DFT results

crystal; symmetry; system; method; remark; result; measured
Al1 In5 N6; R3, no. 146; -1.2% biaxial strain parallel to (0001); HSE06@PBE; -; theoretical minimum direct band gap 1.070 eV; -
Nb3 Si1; I-4, no. 82; -2.25% biaxial strain parallel to (001); LAK; -; theoretical band-gap energy 0.0 eV; unstrained Nb3 Si1 (Pm-3n): band gap 0 eV (a metal, no gap)
Co3S4; Fd-3m; +0.5% biaxial strain in the (001) plane; MACE-MPA-0 (machine-learned potential); -; "energy difference ΔE with respect to the unstrained lattice 0.488 meV/atom; mean biaxial stress (tension positive) 1.083 GPa"; -
Al1 In3 Sb4; Pmm2, no. 25; -; PET-OMAD-S+D3(BJ) (machine-learned potential); -; "GH 21.59 GPa; modulus of elasticity (Hill average) 56.51 GPa; Poisson's ratio from the Hill-averaged bulk and shear moduli 0.308; empirically estimated Vickers hardness 3.261 GPa; vL (polycrystal) 3.738 km/s; shear sound speed (polycrystalline) 1.967 km/s"; -
K4InTaCl12; R-3m; -; PBEsol; -; "cell length a 7.044 Å; cell length c 35.18 Å; ρ 2.892 g cm⁻³; ⟨dNN⟩ 2.589 Å"; -
Hf1 S4 W1; P-6m2, no. 187; -1.6% biaxial strain parallel to (0001); rev-vdW-DF2; -; theoretical band-gap energy 0.0 eV; -
La1 Mn4 P4; I4/m, no. 87; -; PBE; -; "cell length a 7.840 Å; cell length c 4.149 Å"; -
Ga1 In1 N2; C2/m, no. 12; -; AM05; -; volume per atom 11 Å^3/atom; -
N1 Nb1; Fm-3m, no. 225; -; r2SCAN; doubtful; ⟨vF⟩ 8.498 10⁵ m/s; -
FeB-type TiSi; -; [001] axis strained uniaxially by +1.5%; AM05; -; "DOS within ~0.2 eV of EF 0.314 states/eV per atom; energy difference ΔE with respect to the unstrained lattice 3.017 meV/atom; uniaxial tensile stress (negative in compression) 4.259 GPa"; -
thortveitite-type In2Ge2O7; -; -; r2SCAN; -; CBM effective mass 0.27 mₑ; -
Cd2 Co3 N2 Ni3; Pmmm, no. 47; [100] axis strained uniaxially by +1.5%; PBE; -; "DOS within ~0.2 eV of EF 0.835 states/eV per atom; degree of spin polarisation around EF -50.09 %; maximum site-projected spin moment 1.080 Bohr magnetons"; -
Hg1 Te4 Zn3; P63mc, no. 186; -; MACE-MPA-0 (machine-learned potential); -; C44 16.00 GPa; -
Al5 As1 P4; Imm2, no. 44; [100] axis strained uniaxially by -1%; WC; -; "hole effective mass (harmonic mean over directions) 0.432 mₑ; energy difference ΔE with respect to the unstrained lattice 0.795 meV/atom; uniaxial tensile stress (negative in compression) -1.212 GPa"; -
Fe4 O7 Si1; P3, no. 143; -; r2SCAN; -; total magnetic moment per atom 0.1 μB/atom; -
Hf2Pt3Se10; P-3m1; -; r2SCAN; -; theoretical band-gap energy 0.0 eV; -
Hg2BiBr; R3m; -; PET-MAD-S 1.6 (machine-learned potential); without LO-TO splitting; highest optical phonon frequency at Γ 127 1/cm; -
Ga4TeSeS2; P3m1; -1.2% biaxial strain in the (0001) plane; PBE+D3(BJ); without LO-TO splitting; highest optical phonon frequency at Γ 337 1/cm; -
As7 Sb1; Pm, no. 6; -; PBE+D3(BJ); -; "cell length a 6.676 Å; unit-cell edge length b 3.852 Å; cell length c 7.198 Å; ρ 6.099 g cm⁻³; ⟨dNN⟩ 2.562 Å; angle β between the conventional lattice vectors a and c 108.1 deg"; -
Si; -; -; rev-vdW-DF2; -; "GH 65.11 GPa; modulus of elasticity (Hill average) 157.0 GPa; C11 155.5 GPa; C12 55.58 GPa; C44 77.74 GPa"; shear modulus 66.5 GPa, Young's modulus 179 GPa (single crystal, 298 K, whisker), C11 165.6 GPa (300 K), C12 64 GPa (cubic, single crystal, 298 K), C44 79 GPa (diamond, single crystal, 298 K, p-type, 160 ohm cm, Debye-Sears effect)
Co7 Fe8 Ni1; P4/mmm, no. 123; -; EAM (force field); -; "C44 125.7 GPa; Poisson's ratio from the Hill-averaged bulk and shear moduli 0.339"; -
Ga1 Mg1 N4 Sc1 Sn1; Pm, no. 6; -; r2SCAN; -; enthalpy of formation -0.8 eV per atom; -
Bi2 Se5 Sr2; P-3m1, no. 164; -; LDA; -; CBM effective mass 0.17 mₑ; -
Mg2ZnO3; C2/m; +0.75% biaxial strain in the (001) plane; MACE-MPA-0 (machine-learned potential); -; "energy difference ΔE with respect to the unstrained lattice 1.130 meV/atom; mean biaxial stress (tension positive) 2.435 GPa"; -